According to CHGNet 0.3.0 (machine-learned potential), half-Heusler BiNiSc has a longitudinal speed of sound in a polycrystal of 3.576 km/s, a transverse speed of sound in a polycrystal of 1.261 km/s and an elastic Debye temperature of 155.9 K. According to SevenNet-l3i5 (machine-learned potential), cubic WLiCsO4 [F-43m] has a longitudinal speed of sound in a polycrystal of 3.384 km/s, a transverse speed of sound in a polycrystal of 1.665 km/s and an elastic Debye temperature of 196.1 K. At the PET-OMat-S (machine-learned potential) level, MgNiFe4O8 [F-43m] shows a longitudinal speed of sound in a polycrystal of 5.323 km/s, a transverse speed of sound in a polycrystal of 3.788 km/s and an elastic Debye temperature of 562.8 K. At the PET-OMAD-S (machine-learned potential) level, MgCu2-type SrAl2 [Fd-3m] shows a longitudinal speed of sound in a polycrystal of 5.323 km/s, a transverse speed of sound in a polycrystal of 3.235 km/s and an elastic Debye temperature of 374.6 K. At the PET-OMat-S (machine-learned potential) level, cubic ordered GeSe0.25S0.75 [Pm-3m] shows a longitudinal speed of sound in a polycrystal of 4.653 km/s, a transverse speed of sound in a polycrystal of 2.678 km/s and an elastic Debye temperature of 321.6 K. At the PBE+D3(BJ) level, rocksalt ZnSe shows a longitudinal speed of sound in a polycrystal of 4.531 km/s, a transverse speed of sound in a polycrystal of 2.467 km/s and an elastic Debye temperature of 309.7 K. Measurements on ZnSe (F-43m) find a longitudinal speed of sound of 4.58 km/s, a transverse speed of sound of 2.46 km/s and a Debye temperature of 271.7 K (calorimetric, extrapolated to 0 K). According to PET-OMat-S+D3(BJ) (machine-learned potential), cubic NiLuP [F-43m] has a longitudinal speed of sound in a polycrystal of 5.109 km/s, a transverse speed of sound in a polycrystal of 2.852 km/s and an elastic Debye temperature of 374.8 K. At the r²SCAN level, alpha-Ti [P63/mmc] shows a longitudinal speed of sound in a polycrystal of 6.390 km/s, a transverse speed of sound in a polycrystal of 3.376 km/s and an elastic Debye temperature of 434.4 K. Experiment gives Ti (P63/mmc) a longitudinal speed of sound of 6.07 km/s (polycrystal, 295 K), a transverse speed of sound of 3092 m/s (hcp, polycrystal) and a Debye temperature of 420 K (compiled low-temperature limit). According to r²SCAN, Heusler SnCo2Ta (remark: doubtful: the cell is unstable against strain in DFT) has a longitudinal speed of sound in a polycrystal of 5.260 km/s, a transverse speed of sound in a polycrystal of 2.830 km/s and an elastic Debye temperature of 385.2 K. According to PBEsol, half-Heusler BiPtLa has a longitudinal speed of sound in a polycrystal of 3.506 km/s, a transverse speed of sound in a polycrystal of 1.808 km/s and an elastic Debye temperature of 201.0 K. According to MACE-MPA-0 (machine-learned potential), L12 Ni3Pd [Pm-3m] has a longitudinal speed of sound in a polycrystal of 5.676 km/s, a transverse speed of sound in a polycrystal of 3.026 km/s and an elastic Debye temperature of 438.1 K. According to MEAM (force field), B1 AlN has a longitudinal speed of sound in a polycrystal of 11.90 km/s, a transverse speed of sound in a polycrystal of 7.350 km/s and an elastic Debye temperature of 1180 K. Experiment gives AlN (P63mc) a longitudinal speed of sound of 10.72 km/s (ceramic, hot pressed, 1% porosity) and a transverse speed of sound of 6280 m/s (ceramic). Experiment gives AlN (hexagonal, P63mc) a Debye temperature of 903 K (from elastic constants, from single-crystal elastic constants).